Experiment gives LiGaSe2 (Pna21) a volume of 22.98 Å³/atom (diffraction). PBEsol gives trigonal LGSe [P3m1] a volume of 22.9 Å³ per atom.
PET-OMAD-S (machine-learned potential) gives Cd3Mg2STe4 [Imm2] a volume of 31.8 Å³ per atom.
PBEsol gives AgLa2 [P4/mmm] a volume of 28.9 Å³ per atom.
r2SCAN gives cubic ZnRu2W [Fm-3m] (pressure: 7.5 GPa) a volume of 13.7 Å³ per atom.
CHGNet 0.3.0 (machine-learned potential) gives tetragonal MnCuAs [P4/nmm] (-1% equibiaxial strain in (001)) (remark: not the ground state) a volume of 14.1 Å³ per atom.
r2SCAN gives orthorhombic Mo2NbC [Cmcm] a volume of 13.3 Å³ per atom.
rVV10 predicts that monoclinic Sn2Cu2Ca [C2/m] has a volume of 22.1 Å³ per atom.
PBEsol gives cubic Ca6GeO8 [Fm-3m] a volume of 13.7 Å³ per atom.
SCAN predicts that cubic Ti4N [Pm-3m] has a volume of 14.4 Å³ per atom.
vdW-DF-cx predicts that beta-cobalt aluminide has a volume of 11.3 Å³ per atom.
HSE06 gives monoclinic SnHfSi2CGe3 [Cm] a volume of 20.1 Å³ per atom.
r2SCAN gives SrGeF [R-3m] a volume of 20.8 Å³ per atom.
r2SCAN predicts that rhombohedral ordered GeS0.2Te0.8 [R-3m] has a volume of 25.1 Å³ per atom.
As measured, unstrained ZrO2 (Pca21) has a volume of 11.28 Å³/atom (diffraction). PET-OMat-S (machine-learned potential) gives ferroelectric orthorhombic zirconium dioxide (+1% equibiaxial strain in (010)) a volume of 11.8 Å³ per atom.
r2SCAN predicts that Ba3Ca2Bi2O2 [P-4m2] has a volume of 30.6 Å³ per atom.
r2SCAN predicts that Sc2RuNi [P4/mmm] has a volume of 16.0 Å³ per atom.
B1WC predicts that TaP [I41md] (-1.6% uniaxial strain along [110]) has a volume of 15.2 Å³ per atom.
Experiment gives LiNbO3 (R3c) at ambient pressure a volume of 10.62 Å³/atom (300 K, diffraction). rMS-RPBEl predicts that ferroelectric LiNbO3 [R3c] (at 12 GPa) has a volume of 10.0 Å³ per atom.
rVV10 gives HfNb3S8 [C2/m] a volume of 20.5 Å³ per atom.
Experimentally, ZrTe (Pnma) has a volume of 24.20 Å³/atom (293 K, diffraction). OFR2 predicts that MnP-type zirconium monotelluride has a volume of 24.1 Å³ per atom.
r2SCAN predicts that rhombohedral GaYSe2 [R-3m] has a volume of 26.5 Å³ per atom.
LDA predicts that orthorhombic ordered In0.75Ga0.25Te [Cmcm] has a volume of 29.3 Å³ per atom.
GAM predicts that cubic InAgZr [F-43m] has a volume of 24.2 Å³ per atom.
PBEsol gives Be2Si2Bi3Sb [C2] a volume of 26.1 Å³ per atom.
SOGGA predicts that tetragonal Zn4Ti2La [I4/mmm] has a volume of 17.1 Å³ per atom.
r2SCAN predicts that tetragonal AlLuY2O [P4/mmm] (pressure: 15 GPa) has a volume of 18.0 Å³ per atom.
r2SCAN gives Co3Cu [Immm] a volume of 11.0 Å³ per atom.
optB88-vdW gives monoclinic TaCu3Se2STe [Cm] a volume of 23.7 Å³ per atom.
LDA+SOC gives orthorhombic ordered Mg0.5Hg0.5Se [Pmn2_1] a volume of 26.4 Å³ per atom.
rev-vdW-DF2 gives RbSrCaO6I [R3] (at 5 GPa) a volume of 15.7 Å³ per atom.
OFR2 predicts that trigonal AlInScN3 [P3m1] (-1% equibiaxial strain in (0001)) has a volume of 10.6 Å³ per atom.
PBEsol gives tetragonal ordered CdS0.2Te0.8 [I-4m2] a volume of 32.1 Å³ per atom.